{"formula": "Ru7B3", "sg": "P63mc", "case": "temperature: 1600", "xc": "PET-MAD, by classical dynamics at 300 K", "linear thermal expansion at 300 K in dynamics under a universal potential [10⁻⁶/K]": 8.2}
{"formula": "WGeAs", "sg": "C2/m", "case": "(20-1) surface", "xc": "DFT-LDA", "surface energy [J/m2]": 1.52}
{"formula": "La3Ni3Al(021)", "sg": "Cmcm", "case": "spin polarisation off", "xc": "r2SCAN meta-GGA", "work function [eV]": 2.59}
{"formula": "Y2Cu3Si", "sg": "P21/m", "xc": "r2SCAN meta-GGA", "volume [Å³/atom]": 17.9}
{"formula": "K6Ti2O7", "sg": "P21/c", "xc": "r2SCAN meta-GGA", "density [g/cm³]": 2.57, "energy above competing phases [meV/atom]": 3, "cohesive energy [eV/atom]": 4.71}
{"formula": "Ti3Cu4Al2", "sg": "Cmcm", "xc": "r2SCAN meta-GGA", "bulk modulus [GPa]": 138}
{"formula": "zinc-blende indium(III) arsenide", "xc": "r2SCAN meta-GGA", "volume [Å³/atom]": 28.5, "observed": "volume 27.79 Å³/atom (diffraction)"}
{"formula": "Al2GeTe", "sg": "I-42d", "xc": "r2SCAN+rVV10", "elongation of the equilibrium shape": 1.07, "flatness of the equilibrium shape": 1, "share of the equilibrium shape on its main form of face [%]": 41, "mean surface energy of the equilibrium shape [J/m²]": 0.84, "formation energy of a 5 nm particle [eV per atom]": -0.074, "sphericity of the equilibrium shape": 0.95}
{"formula": "orthorhombic magnesium germanium nitride(010)", "case": "against: GaN", "xc": "G0W0 from r2SCAN, with the vacuum from r2SCAN", "ionisation energy by G0W0 [eV]": 7.05, "electron affinity by G0W0 [eV]": 2.42}
{"formula": "V9O17", "sg": "P-1", "xc": "r2SCAN+U", "swelling on filling with Li [%]": 2.1, "mean voltage on filling with Li [V]": 2.05, "energy above rivals once filled with Li [meV per atom]": 33, "Li atoms taken up per formula unit": 1, "mean binding energy of Li in the voids [eV]": 2.05}
{"formula": "WSeS (tungsten sulfoselenide)", "sg": "P-3m1", "case": "interstitial Mg atom (Mg_i)", "xc": "the study of a defect in HSE06 (with r2SCAN+rVV10's lattice and size correction)", "defect's donor level by HSE06, below the conduction-band bottom [eV]": 0.10, "defect's deepest level by HSE06, from the nearer band edge [eV]": 0.29}
{"formula": "Ba7ZnGa32O56", "sg": "C2", "case": "spin polarisation off", "xc": "r2SCAN meta-GGA", "volume [Å³/atom]": 14.7}
{"formula": "Sr3SeO6", "sg": "R-3", "case": "face: (0 0 1)", "xc": "a learned potential, on slabs that it relaxed and DFT didn't", "mean surface energy of the equilibrium shape, from slabs that a learned potential relaxed and DFT didn't [J/m²]": 0.99, "share of the equilibrium shape on its main form of face, from slabs that a learned potential relaxed and DFT didn't [%]": 37, "flatness of the equilibrium shape, from slabs that a learned potential relaxed and DFT didn't": 1.01, "elongation of the equilibrium shape, from slabs that a learned potential relaxed and DFT didn't": 1, "sphericity of the equilibrium shape, from slabs that a learned potential relaxed and DFT didn't": 0.94, "share of the equilibrium shape on {001}, from slabs that a learned potential relaxed and DFT didn't [%]": 0.00}
{"formula": "Li2TcF6", "sg": "P42/mnm", "xc": "HSE06 hybrid DFT", "calculated least direct gap [eV]": 4.36, "calculated band gap with spin-orbit coupling [eV]": 4.31}
{"formula": "Nowotny–Juza LiMgAs", "xc": "HSE06 hybrid DFT", "net magnetic moment [μB/atom]": 0.00}
{"formula": "WMo(001)", "sg": "Cmmm", "xc": "r2SCAN meta-GGA", "surface energy [J/m2]": 3.29}
{"formula": "Hf4CN2(20-1)", "sg": "C2/m", "xc": "r2SCAN meta-GGA", "work function [eV]": 3.69}
{"formula": "Ce2NiAl4Ge2", "sg": "I4/mmm", "xc": "r2SCAN meta-GGA", "net magnetic moment [μB/atom]": 0.00}
{"formula": "Ba5V3O12F apatite", "xc": "HSE06 hybrid DFT", "calculated least direct gap [eV]": 5.71}
{"formula": "AgSn2As3", "sg": "Cc", "xc": "r2SCAN+rVV10", "volume [Å³/atom]": 27.4}
{"formula": "Ti6Ge5", "sg": "Ibam", "xc": "DFT-LDA", "volume [Å³/atom]": 15.1, "observed": "volume 16.00 Å³/atom (diffraction)"}
{"formula": "alpha-strontium aluminate", "xc": "evGW0", "calculated band gap [eV]": 7.67, "observed": "band gap 6.5 eV"}
{"formula": "LiBi3S5", "sg": "C2/m", "xc": "HSE06 hybrid DFT", "calculated least direct gap [eV]": 1.77, "calculated band gap with spin-orbit coupling [eV]": 1.02}
{"formula": "NiPt2Zn", "sg": "P4/mmm", "xc": "r2SCAN meta-GGA", "shear modulus [GPa]": 78, "Young's modulus [GPa]": 210}
{"formula": "CaAg8Al7Te16", "sg": "I-4", "xc": "HSEsol", "net magnetic moment [μB/atom]": 0.00}
{"formula": "Bi7RhGe8Te20", "sg": "P3m1", "xc": "HSE06 hybrid DFT", "calculated band gap [eV]": 0.98}
{"formula": "Ho5BeS4", "sg": "I4/m", "xc": "r2SCAN+rVV10", "density [g/cm³]": 7.75, "energy above competing phases [meV/atom]": 5, "states at Fermi level [per eV per atom]": 0.29}
{"formula": "MnCuZn6", "sg": "P4/mmm", "xc": "r2SCAN meta-GGA", "shear modulus [GPa]": 39, "Young's modulus [GPa]": 104}
{"formula": "Rb3BAs2", "sg": "C2/c", "xc": "r2SCAN meta-GGA", "calculated band gap [eV]": 1.81}
{"formula": "chalcopyrite copper gallium disulfide", "case": "spin polarisation off", "xc": "r2SCAN meta-GGA", "calculated least direct gap [eV]": 1.23, "observed": "CuGaS2 (chalcopyrite, I-42d): band gap 2.43 eV (direct)"}
{"formula": "Rb3GaSb2", "sg": "Ibam", "case": "(010) surface", "xc": "r2SCAN+rVV10", "ionization energy [eV]": 2.42}
{"formula": "CaSiO3 (calcium metasilicate)", "sg": "Imma", "xc": "HSE06 hybrid DFT", "calculated band gap [eV]": 6.04}